Task: estimate the DFT-PBEsol result for the (0 1 0) surface plane of TaNb<sub>2</sub>WO<sub>8</sub> in Cmm2, No. 35 (3.5 Å thick).
Answer: nearest-neighbor distance averaged over all atoms 1.953 Å, z<sub>max</sub> − z<sub>min</sub> of the slab's atomic positions 2.561 Å and shortest nearest-neighbor distance 1.882 Å

Task: estimate the DFT-PBEsol result for ScZnAlO<sub>4</sub> in R3m, No. 160.
Answer: lattice constant a 3.218 Å, lattice constant c 25.27 Å, calculated density 4.425 g/cm³, nearest-neighbor distance averaged over all atoms 1.926 Å and shortest nearest-neighbor distance 1.858 Å

Q: What does DFT (LDA) give for ordered Tm<sub>2</sub>Cd<sub>0.5</sub>Hg<sub>0.5</sub>S<sub>4</sub> in F-43m, No. 216?
A: The atomic volume is 23.3 Å3/atom.

Task: estimate the DFT-PBEsol result for ordered Hf<sub>0.75</sub>Zr<sub>0.125</sub>Ti<sub>0.125</sub>N in Fm-3m, No. 225.
Answer: density of states within about 0.4 eV of the Fermi energy 0.327 states/eV per atom

Task: estimate the AM05 result for a lead-for-copper substitution (PbCu) in CuAl in P-6m2, No. 187 (substitution level 1/18) (remark: doubtful: it includes the strain energy of another functional's geometry).
Answer: substitution energy E<sub>sub</sub> 3.02 eV

Task: estimate the DFT (r2SCAN) result for WPdSi in P-62m (remark: doubtful: it includes the strain energy of another functional's geometry).
Answer: formation energy -0.14 eV per atom

Task: estimate the DFT-PBE result for the (0 1 0) surface plane of CoNiGeSi in P2<sub>1</sub>/m, No. 11 (8.1 Å thick).
Answer: density of states within about 0.2 eV of the Fermi energy 0.617 states/eV per atom

Task: estimate the DFT-PBE result for a neutral As vacancy in zinc-blende GaAs in F-43m (32-atom cell, Ga-rich) (remark: doubtful: it includes the strain energy of another functional's geometry).
Answer: defect formation enthalpy ΔH<sub>f</sub> 2.28 eV

Task: estimate the DFT (r2SCAN) result for a neutral sulfur vacancy (VS) (site 1 of 5) in Cu<sub>6</sub>SeS<sub>5</sub> in P3m1, No. 156 (36-atom simulation cell).
Answer: density of states within about 0.4 eV of the Fermi energy 0.382 states/eV per atom

Task: estimate the HSE06@PBE result for the (110) surface of LiZnN in F-43m (5.2 Å film).
Answer: calculated band gap E<sub>g</sub> 1.54 eV
Experimentally, bulk LiZnN (F-43m) has a band gap of 1.91 eV (at an unstated temperature).

Q: What does PBE+D3(BJ) give for In<sub>6</sub>Te<sub>3</sub>Se<sub>2</sub>S in Cm, No. 8?
A: The mean interlayer distance is 13.27 Å.

Q: What does PET-MAD-S 1.6 (machine-learned potential) give for As substituting for Sn in Mg6HgSn in P4/mmm (1 in 4)?
A: The substitution energy E<sub>sub</sub> is -0.18 eV.

Task: estimate the DFT-PBE result for Ti substituting for Zr in AuBe5-type ZrNi5 in F-43m (1 in 4).
Answer: substitution energy E<sub>sub</sub> 0.63 eV

Q: What does rev-vdW-DF2 give for P substituting for S (next to 3 Sb) in SbNbS4 in P-6m2 (1 in 16)?
A: The density of states within about 0.4 eV of the Fermi energy is 0.533 states/eV per atom.

Q: What does r2SCAN+D3(BJ) give for the (11-20) surface of CuZnSe2 in R3m (5.9 Å film) (remark: doubtful: it includes the strain energy of another functional's geometry)?
A: The surface energy is 0.67 J/m2.

Q: What does DFT-PBE give for the (0 1 0) surface plane of ordered GeS<sub>0.5</sub>Te<sub>0.5</sub> in Cm, No. 8 (12.1 Å thick)?
A: The nearest-neighbor distance averaged over all atoms is 2.518 Å, the z<sub>max</sub> − z<sub>min</sub> of the slab's atomic positions is 10.47 Å and the shortest nearest-neighbor distance is 2.355 Å.

Task: estimate the DFT-PBEsol result for the (1 1 0) surface plane of vacancy-ordered double perovskite cesium hexabromoplatinate(IV) (15.0 Å thick).
Answer: E<sub>vac</sub> − E<sub>VBM</sub> 6.35 eV

Task: estimate the r2SCAN+D3(BJ)-ATM result for neutral magnesium on the silver site (MgAg) in YAgMg in P31m, No. 157 (27-atom simulation cell).
Answer: density of states within about 0.4 eV of the Fermi energy 0.824 states/eV per atom

Q: What does DFT-PBE give for the (11-20) surface plane of rhombohedral elemental bismuth (9.2 Å thick)?
A: The work function Φ is 4.06 eV.
In experiments on Bi (rhombohedral, R-3m), the work function is 4.2 eV.

Task: estimate the DFT-PBE result for SrBiSbO<sub>6</sub> in P312, No. 149.
Answer: effective mass of electrons 0.45 m_0

Task: estimate the DFT-PBE result for the (110) surface of Sn in Fm-3m (5.1 Å film).
Answer: work function Φ 4.15 eV
Measurements on Sn (I41/amd) find a work function of 4.4 eV (W0 in W = W0 + alpha T, extrapolated to 0 K, thermionic emission).

Q: What does PET-OMat-S (machine-learned potential) give for a neutral Hf vacancy in FeB-type HfSi in Pnma (32-atom cell, Hf-rich)?
A: The defect formation enthalpy ΔH<sub>f</sub> is 3.39 eV.

Q: What does DFT (LDA) give for the (0 0 1) surface plane of theta-aluminium oxide (5.5 Å thick)?
A: The E<sub>vac</sub> − E<sub>VBM</sub> is 7.00 eV.

Task: estimate the optB88-vdW result for the (0 1 0) surface plane of Hf<sub>2</sub>NiCu in Amm2, No. 38 (6.4 Å thick).
Answer: density of states within about 0.2 eV of the Fermi energy 1.026 states/eV per atom

Q: What does DFT-PBEsol give for the (0 1 0) surface plane of BiSbSTe<sub>2</sub> in Pm, No. 6 (14.7 Å thick)?
A: The E<sub>vac</sub> − E<sub>CBM</sub> is 4.38 eV.

Q: What does LAK give for a neutral Si vacancy (site 1 of 2) in Na2Si2Se5 in Cmcm (36-atom cell)?
A: The calculated largest energy gap near the Fermi level is 1.540 eV and the calculated HOMO-LUMO gap is 1.540 eV.

Q: What does PBE+D3(BJ) give for Ga substituting for Sn in NbSnS4 in P-3m1 (1 in 4)?
A: The density of states within about 0.4 eV of the Fermi energy is 0.438 states/eV per atom.

Q: What does vdW-DF-C09 give for the (1 0 0) surface plane of In<sub>2</sub>O<sub>3</sub> (indium sesquioxide) in Pbcn, No. 60 (15.9 Å thick) (remark: doubtful: it includes the strain energy of another functional's geometry)?
A: The surface energy is 1.46 J/m2.

Task: estimate the DFT-PBE result for a titanium-for-vanadium substitution (Ti<sub>V</sub>) in calcite-type vanadium(III) borate in R-3c, No. 167 (substitution level 1/8).
Answer: density of states within about 0.4 eV of the Fermi energy 0.413 states/eV per atom, near-E<sub>F</sub> spin polarization 99.20 %, net magnetic moment of the simulation cell (spin only) 15 μB and max. atomic spin moment m<sub>s</sub> 1.977 μB

Q: What does DFT-PBE give for marcasite-type cobalt ditelluride?
A: The lattice constant a is 5.341 Å, the length of lattice vector b is 6.299 Å and the lattice constant c is 3.921 Å.
Measurements on it find a = 5.318, b = 6.319, c = 3.886 Å (single crystal, 293 K, single-crystal X-ray diffraction, on the paper's own axes).

Task: estimate the DFT-PBE result for the (1 1 1) surface plane of Pd (palladium) in Fm-3m, No. 225 (11.4 Å thick).
Answer: calculated band gap E<sub>g</sub> 0.00 eV
Experiment gives bulk Pd (Fm-3m) a band gap of 0 eV (a metal, no gap).

Q: What does DFT-PBEsol give for the (0 1 0) surface plane of Li<sub>4</sub>AlTaO<sub>6</sub> in Amm2, No. 38 (10.3 Å thick)?
A: The nearest-neighbor distance averaged over all atoms is 1.857 Å, the z<sub>max</sub> − z<sub>min</sub> of the slab's atomic positions is 9.097 Å and the shortest nearest-neighbor distance is 1.728 Å.